compound, symmetry, system, experiment, method, remark, result
LaZnSn, P-6m2, -, -, r²SCAN, -, E_form -0.73 eV atom⁻¹
CsAgO₂, Cmcm, -, -, PBEsol, -, calculated minimum direct band gap 1.44 eV
Ruddlesden-Popper Rb₃Cd₂Cl₇, -, -, -, r²SCAN+rVV10, without LO-TO splitting, highest-frequency Γ mode without LO–TO splitting 264 cm-1
Zn₂PtO₄, P4₁22, -, -, HSE06 with spin-orbit coupling, -, "valence-band-edge spin splitting calculated with HSE06 4 meV; HSE06 Rashba coefficient αR at the VBM 0.07 eV Å; uniaxial share of the spin texture around the valence band maximum, calculated with HSE06 100 %; HSE06 overall share of valence-band-edge spins along a single axis 100 %; valley splitting energy at the top of the valence band with the HSE06 hybrid functional 0.000 meV"
Cs3BaF5, R3m, -, -, r²SCAN, -, E_form -3.25 eV atom⁻¹
SnGeO₃, R-3, -, -, r²SCAN, -, volume 15.4 Å3/atom
Y2Os3Al9, Cmcm, -, -, "a learned potential, at 300 K with vibrations, on a structure that the potential relaxed and DFT didn't", -, V(300 K) from an ML potential including phonons 16.86 Å3/atom
CsTl(NO3)2, R3m, "gap: HSE06, wavelength: 589, thickness: 500", -, r²SCAN, -, calculated EP at the smallest direct gap 0.00 eV
MgRh2Zn, Fm-3m, -, -, "phonons alone in PBEsol, at 300 K", -, electronic mean free path ℓ at room temperature 12.2 nm
CaSnSiO₅, C2/c, -, -, "a calculation of effective masses (r²SCAN on HSE06's structure, without spin-orbit coupling)", -, "average hole effective mass 2.93 mₑ; m*_DOS,e 0.44 mₑ; m*e along the lightest axis 0.41 mₑ; m*e along the heaviest axis 0.47 mₑ; vertical energy gap from the conduction band edge to the next band up 2.76 eV; DOS effective mass md* for holes 6.81 mₑ"
BaThO₃, Imma, -, -, "r²SCAN, of the electrons alone", -, double refraction 0.029; optical refractive index 2.002
Os₂AlSi, P2₁, -, -, r²SCAN, -, volume 13.6 Å3/atom
KSb₄F₁₃, I4/m, -, -, HSE06, -, calculated minimum direct band gap 6.16 eV
Au₃TaTe₄, P-43m, -, -, r²SCAN, -, ε_elec from r2SCAN 9.66
YbZnGe, P6₃mc, -, -, r²SCAN, -, "lowest principal value of ρe-ph at room temperature from the r2SCAN functional 18.24 μΩ·cm; resistivity anisotropy ρ_max/ρ_min (r2SCAN) 2.32; phonon contribution to the resistivity at 77 K (Ziman formula, r2SCAN meta-GGA) 4.32 μΩ·cm; r2SCAN phonon-limited TCR at room temperature 0.35 % per K; electron transport lifetime τtr at room temperature (Drude model, r2SCAN) 34.2 fs; ħω_p (r²SCAN) 2.52 eV"
SrIn₄, I4/mmm, "wavelength: 300, thickness: 10", -, "PBEsol, from the optical spectrum", -, plasma frequency of the Drude term 4.29 eV
ordered Rb₀.₂₅K₀.₇₅Te, P-6m2, -, -, "an independent-particle absorption spectrum (r²SCAN, shifted to HSE06's gap)", -, threshold energy hν for an absorption coefficient of 1 per micron 2.98 eV; independent-particle electronic dielectric constant 4.43; polarization-dependent absorption edge shift 0.83 eV; calculated absorption onset relative to the band gap 1.99 eV
Ag₂ZnF₄, I4/mmm, -, -, r²SCAN, -, density ρ 6.19 g/cm³; ΔE vs. competing phases 44 meV/atom; cohesion energy 3.27 eV atom⁻¹
vacancy-ordered double perovskite Rb₂TiCl₆, -, -, density 2.92 g/cm³ (298 K), r²SCAN+rVV10, -, density ρ 3.00 g/cm³; ΔE vs. competing phases -130 meV/atom; cohesion energy 3.80 eV atom⁻¹
ThRu₃C, Pm-3m, -, -, r²SCAN, -, fraction of incident solar radiation absorbed by a flat surface 50 %; −Re(ε)/Im(ε) at a wavelength of 633 nm 0.00; reflectivity at 633 nm 45 %; luminous transmittance in daylight (10 nm film) 27 %; ΔR between polarizations at 633 nm 0 points; middle principal plasma frequency normalised by the highest 1
Rb₂CaO₂, Ibam, -, -, HSE06, -, calculated band gap 3.47 eV
Rb₂KPtH₃, P4/mmm, -, -, r²SCAN+rVV10, -, net spin moment 0.00 Bohr magnetons per atom
NaCaVO₄, Cmcm, -, "static permittivity 9.9 (polycrystal, 94.6% dense, Hakki-Coleman resonator)", r²SCAN, -, static εr 12.9
Ni5PtSnTe2, I4mm, -, -, r²SCAN, -, density ρ 9.91 g/cm³; ΔE vs. competing phases 100 meV/atom; cohesion energy 4.22 eV atom⁻¹; DOS(EF) 0.53 per eV per atom